Computed values

| compound | space group | system | measured | theory | remark | top zone-centre optical mode [cm^-1] |
|---|---|---|---|---|---|---|
| ZrCoSi2 | P4/mmm | - | - | DFT-PBE | without LO-TO splitting | 376 |
| InP | - | -0.5% (001) biaxial strain | unstrained InP (zinc blende, F-43m): highest zone-centre phonon 305 cm⁻¹ (single crystal, 300 K, Raman scattering) | GFN1-xTB (tight binding) | without LO-TO splitting | 336 |
| hcp Al | - | - | - | EAM (force field) | without LO-TO splitting | 296 |
| Sn2Ge3S5 | C2/m | - | - | MACE-MPA-0 (machine-learned potential) | without LO-TO splitting | 226 |
| cinnabar (HgS) | P3221 | -3% (0001) biaxial strain | unstrained HgS (P3121): highest zone-centre phonon 342 cm⁻¹ (Raman and infrared spectroscopy) | revPBE+D3(BJ) | without LO-TO splitting | 309 |
| Bi2Se3 | - | sheet, +1% biaxial strain in its plane | - | DFT-PBE | without LO-TO splitting | 171 |
| cubic BaB6 | Pm-3m | - | - | DFT-r2SCAN | without LO-TO splitting | 1111 |
| HfSn3O6 | P4/mmm | - | - | DFT-PBEsol | without LO-TO splitting | 777 |
| cubic Ge5C3 | P-43m | uniaxial [001] strain of +2% | - | DFT-PBEsol | without LO-TO splitting | 597 |
| cubic AgAuMg2 | Fm-3m | - | - | DFT (LDA) | without LO-TO splitting | 265 |
| tetragonal Pb2LuSbO6 | P4/mmm | - | - | CHGNet 0.3.0 (machine-learned potential) | without LO-TO splitting | 734 |
| orthorhombic FeS2 | - | +2% (001) biaxial strain | unstrained FeS2 (Pnnm): highest zone-centre phonon 455 cm⁻¹ (Raman scattering) | DFT-PBE | without LO-TO splitting | 429 |